Computed values

1. BaRb₂Sn₆ in P3̄1m, No. 162: r²SCAN net magnetization 0.00 μB per atom
2. LiCu3HfS4 in P-43m: PBE net magnetization 0.00 μB per atom
3. Au₃Zn in Cmce, No. 64: PBE net magnetization 0.00 μB per atom
4. O₆Pb₄SbTl in Cmm2, No. 35: r²SCAN+rVV10 net magnetization 0.00 μB per atom
5. cubic F₃H₄MnN in P4̄3m, No. 215: r²SCAN+rVV10 net magnetization 0.00 μB per atom
6. As₂GeSr₂ in P2₁/c, No. 14: r²SCAN+rVV10 net magnetization 0.00 μB per atom
7. NaTl2 in I4/mmm: r²SCAN net magnetization 0.00 μB per atom
8. AlLu₃O₆ in R3̄, No. 148: HSE06 net magnetization 0.00 μB per atom
9. BaFe₂NO₃Rb in P1̄, No. 2: r²SCAN net magnetization 0.00 μB per atom
10. K3Pt4In2 in C2/c: r²SCAN net magnetization 0.00 μB per atom
11. HgMnSn in P4/nmm, No. 129: r²SCAN (remark: the magnetic order is undecided) net magnetization 0.00 μB per atom
12. Mg2Tl in Cmcm: r²SCAN net magnetization 0.00 μB per atom
13. Al₃As₃Ca₂S₂ in Pmn2₁, No. 31: r²SCAN net magnetization 0.00 μB per atom
14. B₆CaTa₂ in P6/mmm, No. 191: PBE net magnetization 0.00 μB per atom
15. wurtzite manganese selenide: r²SCAN+rVV10 net magnetization 0.00 μB per atom
16. SSeSn₂ in P2₁/m, No. 11: r²SCAN+rVV10 net magnetization 0.00 μB per atom
17. CeThBr7 in R3m: r²SCAN+U (remark: the magnetic order is undecided) net magnetization 0.04 μB per atom
18. Fe3Zn in Fm-3m: r²SCAN net magnetization 1.98 μB per atom
19. rubidium indium diselenide in I4/mcm, No. 140: HSEsol net magnetization 0.00 μB per atom
20. tetratantalum hafnium pentacarbide in R3̄m, No. 166: r²SCAN net magnetization 0.00 μB per atom
21. Cu₂O₄Pb in I4₁/a, No. 88: PBE net magnetization 0.00 μB per atom
22. half-Heusler YNiBi in F-43m: r²SCAN+rVV10 net magnetization 0.00 μB per atom
23. La₂Ni₈Zn₉ in R3̄m, No. 166: r²SCAN net magnetization 0.00 μB per atom
24. Sc2OTe2 in I4/mmm: r²SCAN+rVV10 net magnetization 0.00 μB per atom
25. potassium tetrafluorocuprate(II) in P2₁/c, No. 14: r²SCAN+rVV10 net magnetization 0.14 μB per atom
26. Hf2SnC MAX phase in P63/mmc: r²SCAN net magnetization 0.00 μB per atom
27. BaCd2(AsO4)2 in R-3: r²SCAN net magnetization 0.00 μB per atom
28. Ag3GeS3 in R-3: PBE net magnetization 0.00 μB per atom
29. SrNi2P4 in Fddd: PBE net magnetization 0.00 μB per atom
30. MgSnY in P4/nmm, No. 129: PBE net magnetization 0.00 μB per atom
31. cubic perovskite BaRuO3 in Pm-3m: r²SCAN net magnetization 0.43 μB per atom; vs expt.: saturation moment per atom = 0.16 μB (3C cubic perovskite)
32. Sr2GaO2(BO3) in C2: r²SCAN+U net magnetization 0.00 μB per atom